{"compound": "ZnSnS2", "space_group": "No. 99", "method": "LDA (VWN)", "avg. Fermi velocity vF [10⁵ m/s]": 4.332}
{"compound": "GeSi5C6", "space_group": "No. 156", "method": "DFT-PBE", "remark": "without LO-TO splitting", "maximum zone-center phonon frequency (no LO-TO splitting) [cm-1]": 907}
{"compound": "ScBiSb2Se2Te4", "system": "nanosheet, uniaxial Δa/a0 = +1.5%, with a the shortest lattice vector", "method": "DFT-PBE", "average electron effective mass [mₑ]": 0.17}
{"compound": "rhombohedral barium titanium oxide", "space_group": "No. 160", "system": "ε_[0001] = -0.8%, uniaxial", "method": "DFT-PBE", "average electron effective mass [mₑ]": 1.70, "observed": "unstrained BaTiO3 (phase not stated): electron mass 10 m_e (smallest effective mass, slightly oxygen-deficient)"}
{"compound": "Bi2SSeTe", "system": "nanosheet, +0.75% in-plane biaxial strain", "method": "DFT-r2SCAN", "remark": "doubtful", "E_vac − E_VBM [eV]": 6.23}
{"compound": "V2Al", "space_group": "No. 136", "system": "-3.6% biaxial strain in (001), no Poisson relaxation", "method": "PET-OMat-S (machine-learned potential)", "strain energy [meV per atom]": 43.91, "mean biaxial stress (tension positive) [GPa]": -15.17}
{"compound": "ZnSnO2", "space_group": "No. 107", "method": "PBE+D3(BJ)", "V/N [Å³ per atom]": 16.2}
{"compound": "BaCaNb2O6", "space_group": "P4/mmm", "system": "-1.5% biaxial strain in the (001) plane", "method": "r²SCAN+rVV10", "computed Eg [eV]": 0.00}
{"compound": "LaScAl2O6", "space_group": "No. 14", "method": "SevenNet-0+D3(BJ) (machine-learned potential)", "remark": "without LO-TO splitting", "maximum zone-center phonon frequency (no LO-TO splitting) [cm-1]": 844}
{"compound": "ordered SnS0.25Se0.75", "space_group": "No. 123", "method": "PET-OMAD-S (machine-learned potential)", "V/N [Å³ per atom]": 25.7}
{"compound": "HfZrSnS6", "space_group": "No. 156", "system": "biaxially strained by -1% in the (0001) plane", "method": "PBE+D3(BJ)", "(0001) out-of-plane strain [%]": 0.488}
{"compound": "Y4PN3", "space_group": "Pm-3m", "method": "DFT (LDA)", "V/N [Å³ per atom]": 15.9}
{"compound": "Ruddlesden-Popper Sr3Fe2O6", "system": "+2.4% biaxial strain in (110), no Poisson relaxation", "method": "PET-OMat-S (machine-learned potential)", "strain energy [meV per atom]": 12.71, "mean biaxial stress (tension positive) [GPa]": 5.546}
{"compound": "LaIr3Ge2", "space_group": "No. 191", "method": "DFT-PBEsol", "min. optical phonon freq. at Γ (imag. as negative) [cm-1]": 47.88}
{"compound": "TaNb2WP4", "space_group": "R3m", "method": "DFT-PBE", "density of states within about 0.2 eV of the Fermi energy [states/eV per atom]": 0.856}
{"compound": "NiIr", "space_group": "No. 227", "method": "MS2", "net spin moment [Bohr magnetons per atom]": 0.52}
{"compound": "B3V3N8", "space_group": "No. 174", "method": "PET-OMAD-S (machine-learned potential)", "remark": "without LO-TO splitting", "maximum zone-center phonon frequency (no LO-TO splitting) [cm-1]": 1027}
{"compound": "ordered GeS0.5Se0.5", "system": "nanosheet, +2% in-plane biaxial strain", "method": "PET-OMat-S (machine-learned potential)", "remark": "doubtful: it relaxed to a cell whose proportions differ from the given one's by over 8%", "min. optical phonon freq. at Γ (imag. as negative) [cm-1]": 74.81}
{"compound": "MgB2ZrO6", "space_group": "No. 148", "system": "-2.25% biaxial strain in (0001), no Poisson relaxation", "method": "DFT-PBEsol", "remark": "doubtful", "directional harmonic mean hole mass ⟨1/mh*⟩⁻¹ [mₑ]": 2.362}
{"compound": "quadruple perovskite calcium copper ruthenate", "method": "SCAN", "remark": "doubtful: it includes the strain energy of another functional's geometry", "heat of formation [eV/atom]": -1.29}
{"compound": "Be2Cd4SeTe5", "space_group": "Pmm2", "method": "PBE0@PBE", "computed Eg [eV]": 2.46}
{"compound": "ScAlO3", "space_group": "R3", "system": "R3 order with 71% unlike pairs", "method": "DFT-PBEsol", "directional harmonic mean hole mass ⟨1/mh*⟩⁻¹ [mₑ]": 1.166, "energy relative to the R3c ordering [meV per atom]": 34.55}
{"compound": "Ga2TeSe", "system": "sheet, +4.5% uniaxial strain along a shortest lattice vector, other dimensions held", "method": "DFT-PBE", "remark": "doubtful", "EA [eV]": 4.65}
{"compound": "α-stannous oxide", "space_group": "No. 129", "system": "biaxially strained by +0.8% in the (001) plane", "method": "PBE+D3(BJ)", "V/N [Å³ per atom]": 17.7, "observed": "unstrained SnO (P4/nmm): volume 17.46 Å³/atom (diffraction)"}
{"compound": "BaGeF2I2", "space_group": "R-3m", "method": "rev-vdW-DF2", "V/N [Å³ per atom]": 28.1}
{"compound": "Y2InN3", "space_group": "No. 164", "method": "DFT-r2SCAN", "remark": "without LO-TO splitting", "maximum zone-center phonon frequency (no LO-TO splitting) [cm-1]": 576}
{"compound": "CoRu3Si4", "space_group": "No. 6", "system": "ε_[100] = -0.75%, uniaxial", "method": "DFT-PBE", "computed Eg [eV]": 0.00}
{"compound": "HfSi2", "space_group": "Fddd", "method": "DFT (LDA)", "density of states within about 0.2 eV of the Fermi energy [states/eV per atom]": 0.304}
{"compound": "Pb4SSe3", "space_group": "P4/mmm", "system": "-4.5% uniaxial strain along [001]", "method": "DFT-PBEsol", "V/N [Å³ per atom]": 26.6}
{"compound": "carborundum", "space_group": "No. 156", "method": "DFT-PBE", "density of states within about 0.4 eV of the Fermi energy [states/eV per atom]": 0.085}
{"compound": "PdCrO2", "space_group": "No. 12", "system": "biaxially strained by -1.5% in the (001) plane", "method": "DFT-PBE", "unit cell dimension a [angstrom]": 4.926, "length of lattice vector b [angstrom]": 2.932, "lattice parameter c [angstrom]": 6.360, "D_calc [g/cm³]": 7.106, "⟨dNN⟩ [angstrom]": 1.985, "minimum first-shell distance around Pd [angstrom]": 2.030}
{"compound": "V3MoO6", "space_group": "No. 146", "system": "biaxially strained by +1.6% in the (0001) plane", "method": "DFT-r2SCAN", "remark": "doubtful", "net spin moment [Bohr magnetons per atom]": 0.30}